DFT results

Within vdW-DF, tetragonal ordered Sn0.2Si0.3Ge0.5 (I-4m2) (+1.2% biaxial strain in the (001) plane) is found to have a volume per atom of 27.1 A^3/atom.
Within PET-OMat-S (machine-learned potential), monoclinic NbTa2CN2 (Cm) (Cm order with 67% unlike pairs) is found to have a B0 of 285 GPa.
rhombohedral RuLaSr2O6 (R-3) was studied in RPBE (remark: not the ground state), where its magnetic moment equals 0.30 μB/atom.
Within MACE-MPA-0 (machine-learned potential), Hf2ZrSe6 (Immm) (remark: doubtful: it relaxed to a cell whose proportions differ from the given one's by over 8%) is found to have a volume per atom of 23.1 A^3/atom.
rutile WO2 (P42/mnm) was studied in PBEsol, where its volume per atom equals 10.9 A^3/atom. In the lab, WO2 (P21/c) shows a volume of 11.09 Å³/atom (diffraction).
Within PBE, trigonal ScGe2SbTe5 (P3m1) (+0.75% biaxial strain in the (0001) plane) is found to have an effective mass of electrons of 0.59 m_e.
Ca2HfPbO6 (P4/mmm) (on the lattice of Ca2TiPbO6) was studied in TPSS, where its theoretical smallest valence-to-conduction band gap at the same k-point equals 2.244 eV.
Li4BaMgSi2 (Pmm2) was studied in PBEsol, where its longest center-to-vertex distance in the Mg coordination polyhedron equals 3.448 Å.
rhombohedral molybdenum disulfide was studied in PET-OMat-S+D3(BJ) (machine-learned potential) (remark: without LO-TO splitting), where its highest phonon wavenumber at q = 0 (without LO–TO splitting) equals 452 1/cm. Experiment gives MoS2 (P63/mmc) a highest zone-centre phonon of 470 cm⁻¹ (300 K, infrared reflectivity).
monoclinic Ni2RuPtSi4 (Pm) was studied in SevenNet-l3i5 (machine-learned potential), where its lowest zone-centre optic mode frequency (negative when imaginary) equals 88.13 1/cm.
half-Heusler PtHfGe was studied in PET-MAD-S 1.6+D3(BJ) (machine-learned potential), where its lowest zone-centre optic mode frequency (negative when imaginary) equals 170.9 1/cm.
hexagonal AgSrAs (P6_3/mmc) was studied in r2SCAN, where its Hill-averaged shear modulus GH equals 35.00 GPa, its modulus of elasticity (Hill average) equals 86.82 GPa, its elastic modulus C11 equals 131.0 GPa, its elastic modulus C12 equals 47.83 GPa, its elastic modulus C13 equals 25.31 GPa and its elastic modulus C33 equals 72.42 GPa.
RbH8InN4 (P4/n) (-0.75% biaxial strain in the (001) plane) was studied in PBEsol, where its unit cell dimension a equals 7.534 Å, its lattice parameter c equals 5.453 Å, its density equals 2.837 g/cm³, its average nearest-neighbor distance equals 1.244 Å, its minimum first-shell coordination distance d_min of H equals 1.028 Å and its longest center-to-vertex distance in the H coordination polyhedron equals 1.030 Å.
monoclinic V2In2O3S3 (C2) (spins ferromagnetic) was studied in r2SCAN, where its magnetic moment equals 0.40 μB/atom.
rhombohedral TaCrC2 (R-3m) was studied in PBE, where its mean density of states in a window of roughly ±0.2 eV centred on EF equals 0.467 states/eV per atom, its ⟨vF⟩ equals 3.948 10⁵ m/s, its spin polarization near the Fermi level equals 30.58 % and its maximum site-projected spin moment equals 1.926 Bohr magnetons.
Within SevenNet-l3i5 (machine-learned potential), tetragonal Zn4SSeTe2 (P4/mmm) is found to have an elastic modulus C44 of 25.25 GPa, a ν_VRH of 0.311, a longitudinal sound speed in the polycrystalline material of 3.850 km s⁻¹, a transverse sound velocity vt of the polycrystalline aggregate of 2.017 km s⁻¹ and an elastic Debye temperature θD of 242.1 K.
Within PBE0@PBE, a 2D sheet of ordered Sn0.5Ge0.5O (remark: doubtful) is found to have an ionization potential (IP) of 6.16 eV.
Within vdW-DF-cx, orthorhombic boron nitride (Fmm2) is found to have a formation energy of -1.50 eV per atom. Measurements on BN (phase not stated) find a formation enthalpy of -254.4 kJ/mol (298 K).
Within PBE, tetragonal TiSnMg2O6 (P4/mmm) is found to have a volume per atom of 12.2 A^3/atom.
Within r2SCAN, rhombohedral MoSTe (R3m) is found to have a formation energy of -0.59 eV per atom.
CdHg2Zn2Te5 (Imm2) was studied in r2SCAN, where its volume per atom equals 32.6 A^3/atom.
ZrWO5 (I4mm) was studied in PBE, where its volume per atom equals 19.9 A^3/atom.
Within LDA, monoclinic ordered Hf0.5Ti0.5O2 (P2_1/m) (at 6 GPa) is found to have a theoretical smallest valence-to-conduction band gap at the same k-point of 2.893 eV.
rock-salt ytterbium monoselenide (Fm-3m) (+2% biaxial strain in the (001) plane) was studied in PBEsol (remark: without LO-TO splitting), where its highest phonon wavenumber at q = 0 (without LO–TO splitting) equals 145 1/cm.